DFT results

We ran PBEsol on tetragonal copper mercury iodide (Cu$_{2}$HgI$_{4}$) (P-42m) and found that its volume per atom is 32.5 Å³/atom. As measured, it has a volume of 32.40 Å³/atom (diffraction).